First-principles data

| formula | space group | system | experiment | method | remark | result |
|---|---|---|---|---|---|---|
| alpha-quartz SiO2 | P3221 | +1% uniaxial strain along [0001] | - | rigid-ion Morse (force field) | - | E_strained − E_unstrained 0.402 meV atom⁻¹; uniaxial tensile stress (negative in compression) 0.987 GPa |
| MgSn2GeO4 | Cm | at 2 GPa | - | rev-vdW-DF2 | - | a 4.656 Å; lattice parameter b 4.493 Å; cell length c 11.29 Å; mass density 5.702 g/cm^3; average nearest-neighbor distance ⟨d_NN⟩ 2.039 Å; minimum first-shell distance around Sn 2.105 Å |
| CaO2Sr | P4/mmm | - | - | LDA | - | atomic volume 16.5 Å³ per atom |
| AlIrRuTi | P4mm | +1% axial strain in the [110] direction | - | HSE06 | - | calculated E_g 0.00 eV |
| CuZnSe2 | Pmc21 | - | - | PBE | - | formation energy per atom -0.37 eV atom⁻¹ |
| SrAl2SnO6 | P4/mmm | - | - | MACE-MPA-0 (machine-learned potential) | - | arithmetic mean of the Voigt and Reuss shear moduli 50.59 GPa; E_VRH 137.7 GPa; C11 218.4 GPa; C12 156.9 GPa; C13 112.4 GPa; C33 290.1 GPa |
| cubic titanium(IV) oxide | Fm-3m | - | TiO2 (phase not stated): formation enthalpy -939.7 kJ/mol (298.15 K) | PBE | - | formation energy per atom -2.73 eV atom⁻¹ |
| Co5Ru | P2/m | - | - | r2SCAN | - | density of electronic states g(E) within roughly 0.2 eV on either side of the Fermi level 0.729 states/eV per atom; electron spin polarization in an energy window around E_F -40.98 %; largest atomic spin magnetic moment 1.966 Bohr magnetons |
| CeCu2LaSn2 | P-3m1 | - | - | PBE+D3 | - | largest atomic spin magnetic moment 0.760 Bohr magnetons |
| AlIn6P3Sb4 | R3m | P = 1 GPa | - | HSE03 | - | calculated E_g 0.00 eV |
| Mg6Se7Zn | R-3m | - | - | PBE | - | formation energy per atom -1.11 eV atom⁻¹ |
| theta-tantalum(III) nitride | - | - | - | PBE | - | C33 806.8 GPa; C44 233.8 GPa |
| GeSe2Sn | Pmn2_1 | - | - | rVV10 | - | mass density 5.384 g/cm^3; average nearest-neighbor distance ⟨d_NN⟩ 2.716 Å; a 4.090 Å; lattice parameter b 11.54 Å; cell length c 4.565 Å; average nearest-neighbor distance at the 3-coordinate Se site 2.735 Å |
| Al2Ga | P-3m1 | (0001)-plane biaxial strain: +1.2% | - | PBEsol | - | atomic volume 16.8 Å³ per atom |
| InZn2Zr | P4/mmm | - | - | PBEsol | - | formation energy per atom -0.33 eV atom⁻¹ |
| zinc hexafluorostannate | Pm | (100)-plane biaxial strain: +2% | - | SevenNet-0+D3(BJ) (machine-learned potential) | - | E_strained − E_unstrained 2.841 meV atom⁻¹; ⟨σ_∥⟩ (tension positive) 1.655 GPa |
| GaInNSb | Pm | - | - | revTPSS | - | density of electronic states g(E) within roughly 0.2 eV on either side of the Fermi level 0.204 states/eV per atom |
| Al5NP4 | R3m | - | - | MACE-MPA-0 (machine-learned potential) | without LO-TO splitting | ω_max(Γ) 667 cm^-1 |
| h-BN | P63/mmc | +1.5% biaxial strain in the (0001) plane, other dimensions held | BN (hexagonal (h-BN), P63/mmc): smallest direct gap 6.45 eV (film, doped, 300 K, photocurrent excitation spectroscopy) | PBE | - | calculated E_g^dir 3.417 eV |
| GeHgSb2 | R3m | - | - | PBEsol+D3(BJ) | - | density of electronic states g(E) within roughly 0.2 eV on either side of the Fermi level 0.327 states/eV per atom |
| ilmenite-type zinc metasilicate | - | - | - | HSE06@PBE | - | calculated E_g^dir 6.044 eV |
| tetragonal BaTiO3 | P4mm | - | volume 12.86 Å³/atom (diffraction) | PW91 | - | atomic volume 13.3 Å³ per atom |
| Cr3Mn3Na4O12 | F222 | - | - | PBE+U | - | net spin moment 0.86 μB per atom |
| In4S2SeTe | - | nanosheet | - | PBEsol | doubtful | VBM depth below vacuum 5.57 eV |